DFT results

At the DFT-HSE06 level, Be2Zn3Se3Te2 (space group Cm) shows a cell volume per atom of 22.6 A^3/atom.
At the DFT-PBEsol level, hafnium tin oxide (HfSn3O8) (space group Cmmm) ((100) in-plane biaxial strain of -0.75%) shows a ΔE vs. the undeformed cell of 2.453 meV/atom and a mean in-plane stress (negative in compression) of -3.952 GPa.
According to r²SCAN+D3(BJ), monoclinic benzene (C6H6) (remark: without LO-TO splitting) has a top zone-centre optical mode of 3194 cm⁻¹.
At the DFT-PBEsol level, yttrium manganese chromium silicide (Y2Mn3CrSi4) (space group P-4m2) shows a net magnetization of 0.59 μ_B/atom.
At the DFT-r2SCAN level, intermetallic MgSc2Co (space group P4/mmm) shows a net magnetization of 0.26 μ_B/atom.
According to PET-OMat-S (machine-learned potential), intermetallic Sc4RuPd2Zn (space group R-3m) has a lowest ω_opt(Γ) (< 0 if imaginary) of 82.45 cm⁻¹.
According to DFT-HSE06, SiSe2 (space group C2221) (remark: doubtful) has a harmonic mean of the directional hole effective masses of 2.525 m_e.
At the DFT (LDA) level, intermetallic V3Ga (space group P6_3/mmc) (at the lattice parameters of V3Sn) shows a net magnetization of 0.00 μ_B/atom.
At the DFT-PBEsol level, tetragonal SrSnO3 (space group I4/mcm) (at 1.5 GPa) shows a cell volume per atom of 13.1 A^3/atom. Experimentally, SrSnO3 (Pnma) at ambient pressure has a volume of 13.13 Å³/atom (diffraction).
At the DFT-PBEsol level, yttrium scandium gallium nitride (Y2ScGaN4) (space group Cmmm) (at the lattice parameters of Y2ScInN4) shows a Debye temperature (elastic) of 499.3 K.
According to MACE-MPA-0 (machine-learned potential), palladium indium bismuth antimonide (Pd6In2BiSb) (space group P-6m2) has a C44 of 17.18 GPa and a Poisson's ratio (Voigt–Reuss–Hill average) of 0.431.
According to DFT (LDA), gallium gold tin antimonide (Ga5Au2SnSb) (space group Imm2) has a density of states N(E) averaged over approximately E_F ± 0.2 eV of 0.436 states/eV per atom.